Simulation summary

1. Ga8Te3Se5, As substituting for Se (site 1 of 5) in a sheet, 10% As: DFT (PBEsol) (remark: doubtful) electron affinity 5.4 eV
2. Bi2Sb4Se3Te6 (space group P3m1), neutral Bi vacancy (next to 3 Se and 3 Te), 45-atom cell, from the pure elements: DFT (PBEsol) (remark: doubtful: it includes the strain energy of another functional's geometry) defect formation energy 2.3 eV
3. orthorhombic ordered PbSe0.75Te0.25 (space group Cmmm), S atom occupying a Te lattice site, site fraction 1/4: M08-HX theoretical widest band gap in the vicinity of the Fermi level 3.069 eV, theoretical energy gap between occupied and unoccupied states 3.069 eV
4. monoclinic SrAgTaS4(001) (space group P2_1/m), 7.7 Å thin film: rev-vdW-DF2 IP 5.7 eV
5. tetragonal VTl2F4 (space group I4/mmm): hybrid DFT (HSE06) largest local spin magnetic moment μ_spin 2.669 μB
6. orthorhombic Sr2AgGa (space group Amm2), Ba atom occupying a Sr lattice site (next to 4 Ag and 3 Ga), site fraction 1/12: DFT (r2SCAN) unit-cell edge length a 4.753 Å, unit-cell edge length b 4.629 Å, c-axis length 11.59 Å, doped-site bond distance d_avg, averaged over the 7 nearest neighbours 3.476 Å, relative change in mean atomic volume 1.184 %
7. tetragonal Rh2AgSn2 (space group P4/mbm): BEEF-vdW N(E) within ~0.2 eV of EF 0.387 states/eV per atom
8. Ta3Mo (space group I4/mmm): hybrid DFT (HSE06) theoretical band gap 0.0 eV
9. tetragonal Hf3Si(100) (space group I4/mmm), 6.2 Å thin film: SCAN+rVV10 electron work function 4.1 eV
10. rhombohedral In3Al4AsSb6 (space group R3m), neutral interstitial Cu, 42-atom host supercell: r2SCAN+D3(BJ) theoretical energy gap between occupied and unoccupied states 0.000 eV
11. tetragonal ZrAgAl (space group I4mm): EAM (force field) bulk modulus K 82 GPa
12. orthorhombic BaCu2Al(010) (space group Pmmn), 3.5 Å thin film: DFT (PBEsol) (remark: doubtful) N(E) within ~0.2 eV of EF 0.796 states/eV per atom
13. tetragonal ordered Sn0.25Ge0.75 (space group I-42d), neutral interstitial H, 32-atom host supercell: hybrid DFT (HSE06) N(E) within ~0.4 eV of EF 0.134 states/eV per atom
14. Ca3VN3 (space group Cmcm), (001) surface, 7.5 Å film: r2SCAN+D3(BJ) IP 3.0 eV
15. rhombohedral Ti3Ru4Zn (space group R-3m): PET-MAD-S 1.6 (machine-learned potential) second-order elastic constant C44 99.45 GPa, Poisson's ratio (Voigt–Reuss–Hill average) 0.302, vL (polycrystal) 5.655 km s⁻¹, vt (polycrystal) 3.010 km s⁻¹, Debye temperature from elastic wave velocities 413.9 K
16. LaFe2 (space group Fd-3m), neutral La vacancy, 24-atom cell: DFT (PBEsol) (remark: doubtful) total magnetization of the cell 29.25 μB
17. D022 VAl3: vdW-DF2 N(E) within ~0.4 eV of EF 0.306 states/eV per atom
18. Sb6STe8, ultrathin sheet: HSEsol (remark: doubtful) electron affinity 4.5 eV
19. LaAuZn2 (space group Cmcm): BEEF-vdW N(E) within ~0.2 eV of EF 0.652 states/eV per atom
20. hexagonal YPd2Si(11-20) (space group P6_3/mmc), 10.6 Å thin film: r2SCAN+D3(BJ)-ATM E_surf 1.7 J m-2
21. monoclinic TlAuSe (space group C2/m), Bi atom occupying a Se lattice site, site fraction 1/12: r2SCAN+SOC N(E) within ~0.4 eV of EF 0.121 states/eV per atom
22. Mn2FeCo (space group I4/mmm), (100) surface, 5.2 Å film: DFT (PBEsol) (remark: doubtful) electron work function 4.7 eV
23. ZnCd5Se3TeS2 (space group Pm): PET-MAD-S 1.6 (machine-learned potential) atomic volume 27 Å³/atom
24. Cd2SnGeP4 (space group I-4), (100) surface, 11.6 Å film: DFT (PBEsol) IP 5.0 eV
25. monoclinic Ga2Al2N3As (space group Cm), neutral Al antisite on the Ga site (site 4 of 4), 32-atom host supercell: DFT (r2SCAN) (remark: doubtful: the result may have an error that comes from the set-up or the analysis) average outward movement of the atoms coordinating the defect site -0.057 Å
26. MgMoPt6 (space group P4/mmm), neutral Mo-on-Pt antisite (next to 4 Mg and 8 Pt), 32-atom cell, from the pure elements: DFT (PBEsol) defect formation energy 1.8 eV
27. orthorhombic K2NaFeO3 (space group Cmme), Br atom occupying an O lattice site (next to 1 Fe), site fraction 1/12: DFT (r2SCAN) substitutional energy 1.4 eV
28. orthorhombic Tl2Au4S3 (space group Pmmn), Cd atom occupying an Au lattice site (site 2 of 2), site fraction 1/16: r2SCAN+rVV10 substitutional energy 0.4 eV
29. CaGaI3 (space group C2/m): DFT (PBEsol) bulk modulus K 11 GPa
30. triclinic NaScAsPO7 (space group P1): DFT (PBEsol) mixing enthalpy with respect to C2 NaScAs2O7 and C2 NaScP2O7 2.613 meV per atom
31. hexagonal Pt2SnBi (space group P-6m2): r2SCAN-L N(E) within ~0.4 eV of EF 0.439 states/eV per atom
32. V2O5 (space group C2/m): r2SCAN+D3(BJ) E_form -2.5 eV per atom; vs experiment: V2O5 (Pmmn): formation enthalpy = -1550 kJ/mol (298 K, Kubaschewski thermochemical tables)